| Crystal | Space group | Case | Functional | Theoretical smallest direct gap [eV] | experimental value |
|---|---|---|---|---|---|
| antifluorite potassium telluride | - | -1% biaxial strain in the (001) plane | GW (G0W0@PBEsol) | 3.741 | - |
| layered α-lithium aluminum oxide | - | at 3 GPa | PBE+D4 | 6.762 | - |
| KI | Fm-3m | on the lattice of RbI | PBE0@PBE | 5.424 | unstrained KI (rocksalt, Fm-3m): band gap 6.2 eV |
| cadmium telluride | - | +1.5% biaxial strain in the (001) plane, other dimensions held | GLLB-SC | 1.291 | unstrained CdTe (F-43m): band gap 1.49 eV (300 K) |
| cuprite copper(I) oxide | - | -1.5% biaxial strain in the (001) plane, other dimensions held | PBE0 | 2.793 | unstrained Cu2O (Pn-3m): band gap 2.0 eV (bulk) |
| antifluorite lithium selenide | - | - | LDA | 3.454 | - |
| zinc-blende ZnS | F-43m | at 2.5 GPa | HSE06@PBE | 3.549 | ZnS (sphalerite, F-43m) at ambient pressure: band gap 3.54 eV (298 K) |
| zinc(II) oxide | - | +2.4% biaxial strain in the (0001) plane | PBEsol | 0.745 | unstrained ZnO (wurtzite, P63mc): band gap 3.37 eV |